[rev-vdW-DF2] Heusler Ni2MnSn (Fm-3m): magnetic moment = 1.0 μB/atom [lab value: saturation moment per atom = 1.02 μB]
[optB88-vdW] SnGeS3 (P21/c): computed band gap = 1.3 eV [lab value: band gap = 2.23 eV]
[BEEF-vdW] CdI2-type TiTe2: formation energy = -0.7 eV/atom [lab value: formation enthalpy = -50.9 kcal/mol, or -0.736 eV/atom]
[MS2] rhombohedral Sb2Te3 (R-3m): isotropic shear modulus = 10.9 GPa, isotropic Young's modulus = 23.9 GPa, isotropic Poisson's ratio = 0.0987, elastic constant C11 = 62.7 GPa, elastic constant C12 = 13.8 GPa, elastic constant C13 = 1.8 GPa [lab value: shear modulus = 18 GPa (polycrystal, 300 K, resonant ultrasound), Young's modulus = 45 GPa (polycrystal, 300 K, resonant ultrasound)]
[r2SCAN+rVV10] LaPO4 (P21/c): computed band gap = 5.5 eV [lab value: band gap = 8.7 eV]
[PBE+D3] CrAs (Pnma): spin moment of Cr = 1.90 μB, spin moment of As = 0.01 μB [lab value: ordered moment = 1.67 μB (MnP type, for Cr, double-helix order)]
[G0W0 and the Bethe-Salpeter equation, for the lowest exciton, which may be dark or indirect] RbBa2P5O15 (Pc), on the r2SCAN structure: computed optical gap = 7.70 eV
[r²SCAN] Ca3Fe2Si3O12 (Ia-3d): spin moment of Fe = 3.99 μB
[optB86b-vdW] BaCrO4 (Pnma): elastic constant C33 = 106 GPa, elastic constant C44 = 2.2 GPa, elastic constant C66 = 18.7 GPa
[HSEsol] BiMg2VO6 (Pnma) (remark: of the electrons alone, at long wavelengths): refractive index = 1.91, birefringence = 0.131
[RPA] BaH2 (Pnma), based on the r2SCAN crystal structure: formation energy = -0.6 eV/atom [lab value: formation enthalpy = -178.7 kJ/mol (298 K, standard enthalpy quoted from the National Bureau of Standards tables)]
[SCAN] Lu2O3 (Ia-3): bulk modulus = 169 GPa [lab value: bulk modulus = 144 GPa (powder, equation of state)]